{"formula": "HfPt4S4Se6", "sg": "Cm", "case": "sheet, 1 layer", "xc": "r2SCAN+D3(BJ)-ATM+SOC", "remark": "doubtful: it includes the strain energy of another functional's geometry", "ΔHf [eV per atom]": -0.6}
{"formula": "ordered CdHgSi0.5Ge0.5Se4", "sg": "C2", "xc": "r²SCAN", "ΔHf [eV per atom]": -0.5}
{"formula": "TiNiSb", "sg": "F-43m", "xc": "BLYP", "remark": "doubtful: it includes the strain energy of another functional's geometry", "ΔHf [eV per atom]": -0.4}
{"formula": "Pd3NiTi4Hf4", "sg": "Pm", "xc": "GGA-PBEsol", "ΔHf [eV per atom]": -0.4}
{"formula": "TcCoSr2O6", "sg": "I4/m", "xc": "GGA-PBEsol", "remark": "not the ground state", "ΔHf [eV per atom]": -2.1}
{"formula": "Sc3BC3", "sg": "P4/mmm", "xc": "DFT-LDA", "remark": "doubtful: it includes the strain energy of another functional's geometry", "ΔHf [eV per atom]": -0.6}
{"formula": "half-Heusler RuHfSb", "xc": "TM", "remark": "doubtful: it includes the strain energy of another functional's geometry", "ΔHf [eV per atom]": -0.5}
{"formula": "Pt2SrSi", "sg": "P6_222", "xc": "PET-OMAD-S (machine-learned potential)", "ΔHf [eV per atom]": -1.0}
{"formula": "MoW5", "sg": "P4/mmm", "xc": "r²SCAN", "ΔHf [eV per atom]": 0.0}
{"formula": "HZn2BO4", "sg": "P21", "xc": "MACE-MPA-0 (machine-learned potential)", "ΔHf [eV per atom]": -1.8, "lab value": "formation enthalpy = -1.963 eV/atom (powder, solution calorimetry in hydrochloric acid)"}
{"formula": "ordered Rb0.25K0.75GaH", "sg": "Pm", "xc": "SevenNet-l3i5+D3(BJ) (machine-learned potential)", "ΔHf [eV per atom]": -0.2}
{"formula": "Zr2TaSe6", "sg": "C2/m", "xc": "HSE06+D3(BJ)", "remark": "doubtful: it includes the strain energy of another functional's geometry", "ΔHf [eV per atom]": -1.3}
{"formula": "TaHfSe2Te2", "sg": "C2/m", "case": "atomically thin sheet, 1 layer", "xc": "rVV10", "ΔHf [eV per atom]": -0.6}
{"formula": "ScPt3Al2", "sg": "P63/mmc", "xc": "HSE", "remark": "doubtful: it includes the strain energy of another functional's geometry", "ΔHf [eV per atom]": -1.4}
{"formula": "CrPS3Te", "sg": "C2/m", "xc": "rVV10", "ΔHf [eV per atom]": -0.4}
{"formula": "V5Se4", "sg": "I4/m", "xc": "r²SCAN", "ΔHf [eV per atom]": -0.7}